Calculated properties

PtTe in No. 166, free-standing 2D crystal, 1 ML by SevenNet-l3i5 (machine-learned potential) (remark: doubtful: it includes the strain energy of another functional's geometry) → E_f -0.4 eV/atom
NaCl-type lutetium monobismuthide, (001) face, film thickness 12.4 Å by DFT (PBE) → workfunction 4.0 eV
CaMg2I6 in C2/m by PBE+D3(BJ) → E_f -1.6 eV/atom
CoFeNi, (001)-oriented film, ~12 Å thick, indexed on the ordered crystal's axes, outermost Fe replaced by Ru by DFT (PBE) → average DOS within approximately ±0.2 eV of the Fermi level 1.235 states/eV per atom, spin polarization ratio near the Fermi energy -47.03 %, maximum spin magnetic moment on a single atom 2.763 Bohr magnetons
KCaCO3F in P-6m2, (11-20) surface, 7.6 Å film by DFT (PBEsol) → electron affinity (EA) 1.8 eV
Al3As3BiGa in No. 160, (11-20) face, film thickness 10.3 Å by DFT (PBEsol) → surface energy σ 0.6 J m⁻²
MoSeTe in P-3m1, sheet, 1 layer by HSE06@PBE (remark: doubtful) → valence band maximum below the vacuum level 4.9 eV
TaVSn4S2Se10, sheet by DFT (PBE) → average DOS within approximately ±0.4 eV of the Fermi level 0.307 states/eV per atom, E_mix (reference: VSn2SSe5 and TaSn2SSe5 sheets of the same type) -0.651 meV atom⁻¹
TaVO5 in Pnma, Sn substituting for Ta, 1 in 4 by DFT (PBEsol) (remark: doubtful: the moment doesn't fit the electron count, so bands are partly filled on this k-mesh) → M_tot per cell 0.840 Bohr magnetons, maximum spin magnetic moment on a single atom 0.178 Bohr magnetons
lutetium(III) fluoride in No. 164 by DFT (PBE) → a 3.873 Å
Ga4Ti2Y in No. 139, neutral Ga vacancy defect (VGa), 28-atom simulation cell, with respect to the elemental phases by PET-OMAD-S (machine-learned potential) → defect formation energy 2.1 eV
ordered AlAs0.5Sb0.5 in No. 21, neutral Sb-on-As antisite defect (SbAs) (site 2 of 2), 24-atom simulation cell, with respect to the elemental phases by DFT (PBE) (remark: doubtful: it includes the strain energy of another functional's geometry) → defect formation energy 0.9 eV
Al2CoCuRu2 in No. 65, (100) face, film thickness 6.2 Å by WC → workfunction 4.6 eV
C49 titanium disilicide by DFT (PBEsol) → a 3.516 Å, length of lattice vector b 13.35 Å, unit-cell parameter c 3.556 Å [observed: TiSi2 (Cmcm): a = 3.55, b = 13.49, c = 3.55 Å (film, X-ray diffraction, on the paper's own axes)]
galena (lead monosulfide) in No. 225, (001) face, film thickness 5.9 Å by vdW-DF-C09 → valence band maximum below the vacuum level 4.6 eV [observed: PbS (Fm-3m): ionisation energy = 5 eV (photoemission threshold)]
Mg3Zn2O5 in R-3m, neutral Mg-on-Zn antisite, 40-atom cell by PBE0 → theoretical largest spacing between adjacent energy levels near the Fermi level 5.185 eV, theoretical HOMO-LUMO gap 5.185 eV